Crystal & Symmetry & Case & measured & Functional & Remark & Result \\
\hline
La2Ni3Si2 & C2/m & - & - & DFT-PBEsol & - & lowest ω_opt(Γ) (< 0 if imaginary) 70.30 cm⁻¹ \\
Sc2CuSe & Cmcm & - & - & DFT-r2SCAN & - & formation energy from the elements -1.05 eV per atom \\
Sc2GeTe & R3m & (11-20) surface, 7.9 Å film & - & DFT-PBEsol & - & surface energy σ 1.17 J/m^2 \\
SnHg3Se4 (100) surface & I-42m & 12.5 Å thick layer & - & DFT-HSE06 & - & theoretical bandgap 1.12 eV \\
VFePtPd & I-4m2 & neutral Vac_Pt, relative to the pure elements, supercell of 32 atoms & - & SevenNet-0 (machine-learned potential) & - & defect formation energy 2.20 eV \\
MnFePdNi & Cm & neutral Ni_Pd, 32-site supercell & - & DFT-r2SCAN & doubtful & near-Fermi-level density of states (DOS, window half-width ≈ 0.4 eV) 0.943 states/eV per atom; spin polarization P close to the Fermi level -2.35 %; total spin moment ms of the cell 0.716 μ_B; maximum spin magnetic moment on a single atom 3.842 μ_B \\
delafossite YCuO2 & R-3m & Si substituting for O, 6.25% Si & - & DFT-HSE06 & - & lattice parameter along the a axis 3.548 Å; c-axis lattice parameter 17.04 Å; avg. dopant–NN distance 2.184 Å; volumetric strain based on volume per atom 0.534 % \\
RuPt2Al4 (11-20) surface & R-3m & 10.5 Å thick layer & - & MS-PBEl & - & electron work function 4.82 eV \\
Sr2N2F (010) surface & C2/c & 6.3 Å thick layer & - & DFT-r2SCAN & - & mean nearest-neighbor separation 1.997 Å; slab thickness between the outermost nuclei 4.790 Å; shortest nearest-neighbor distance 1.256 Å \\
V6IrNi & Pm-3 & Fe substituting for Ir, 1 in 4 & - & DFT-r2SCAN & - & lattice parameter along the a axis 4.682 Å; average distance from the dopant site to its 12 nearest neighbors 2.581 Å; volumetric strain based on volume per atom -1.182 % \\
Ti3AlN2 MAX phase & - & Mo_Ti (6-fold site), 1-in-24 replacement & - & r2SCAN+rVV10 & - & near-Fermi-level density of states (DOS, window half-width ≈ 0.4 eV) 0.439 states/eV per atom \\
eta-AuSn4 & Ccce & - & AuSn4 (η, Aea2): formation enthalpy = -38.7 kJ/mol (273 K) & DFT-r2SCAN & - & formation energy from the elements 0.03 eV per atom \\
Ag2TlInS4 & I-4 & - & - & DFT (LDA) & - & energy relative to the composition-weighted average of AgInS2 and AgTlS2 in their I-42d forms 1.516 meV atom⁻¹ \\
Sc2Se3 & R-3m & - & - & rVV10 & - & direction-averaged hole mass mh (harmonic mean) 0.720 m_e; Voigt–Reuss–Hill shear modulus 20.63 GPa; VRH Young's modulus 52.31 GPa; C11 96.84 GPa; C12 26.44 GPa \\
Ga2Al2N3As & P1 & neutral V_Ga (site 3 of 4), 32-site supercell & - & DFT-HSE06 & - & near-Fermi-level density of states (DOS, window half-width ≈ 0.4 eV) 0.108 states/eV per atom \\
SrGaAlSe4 (101) surface & P4/nbm & 4.8 Å thick layer & - & HSE12 & - & ionization energy 6.43 eV \\
RbVO3 & Pbcm & (010) surface, 17.0 Å film & - & DFT-HSE06 & - & ionization energy 7.29 eV \\
Ga4Al4N5As3 & Cm & neutral V_Al (next to 2 N), 32-site supercell & - & DFT-PBEsol & - & near-Fermi-level density of states (DOS, window half-width ≈ 0.4 eV) 0.159 states/eV per atom \\
Ba2In2O5 & C2/m & (001) surface, 5.9 Å film & Ba2In2O5 (Ima2): optical gap = 2.94 eV (at an unstated temperature, by diffuse reflectance spectroscopy, on a polycrystal) & HISS & - & theoretical minimum vertical band gap 3.359 eV \\
CeAu4ZnGa & I-4m2 & - & - & DFT-r2SCAN & - & net magnetization 0.14 Bohr magnetons per atom \\
Ag3Cu2Al2 (11-20) surface & R3m & 7.0 Å thick layer & - & EAM (force field) & - & surface energy σ 1.23 J/m^2 \\
CoPdZrSi2 & F222 & - & - & PBEsol+DMFT & - & largest persistent d-electron local moment in the paramagnet 0.429 μ_B; instantaneous d-shell moment (maximum over sites) 1.420 μ_B; effective mass enhancement 1.457 \\
Sr2Pd2Zn3 & C2/m & - & - & vdW-DF2 & - & near-Fermi-level density of states (DOS, window half-width ≈ 0.4 eV) 0.436 states/eV per atom \\
ordered Ba0.5Ca0.5Ga3Si0.5Ge0.5 & Amm2 & - & - & PET-OMat-S (machine-learned potential) & - & volume per atom 22.0 Å^3/atom \\
Ga4AlAs4Sb & R3m & (11-20) surface, 8.1 Å film & - & DFT-PBEsol & - & electron affinity 4.10 eV \\
TaPt (101) surface & P4/mmm & 18.4 Å thick layer & - & MGGAC & - & near-Fermi-level density of states (DOS, window half-width ≈ 0.2 eV) 0.683 states/eV per atom \\
CdSn3Se4 & R-3m & neutral Cd_Sn (site 2 of 2), 32-site supercell & - & DFT-HSE06 & - & theoretical largest eigenvalue gap in the neighborhood of the Fermi level 0.294 eV; theoretical occupied-unoccupied gap 0.294 eV \\
CsKO (001) surface & C2/m & 20.3 Å thick layer & - & HISS+SOC & - & electron affinity 0.83 eV \\
D024 ZrPd3 & P6_3/mmc & - & formation enthalpy = -338 kJ/mol & r2SCAN+SOC & - & formation energy from the elements -0.85 eV per atom \\
CaLaN4 & C2 & neutral V_N (site 1 of 2), 24-site supercell & - & DFT-r2SCAN & - & average outward displacement of the defect's nearest neighbors -0.508 Å; maximum host-atom displacement 0.522 Å \\
FeIr3Ga2 (101) surface & P4/mmm & 8.5 Å thick layer & - & DFT-HSE06 & - & near-Fermi-level density of states (DOS, window half-width ≈ 0.2 eV) 0.234 states/eV per atom; spin polarization P close to the Fermi level -1.52 %; maximum spin magnetic moment on a single atom 3.671 μ_B \\
Sr2AgBi (110) surface & Fm-3m & 5.6 Å thick layer & - & PBEsol+D3(BJ) & - & surface energy σ 0.97 J/m^2 \\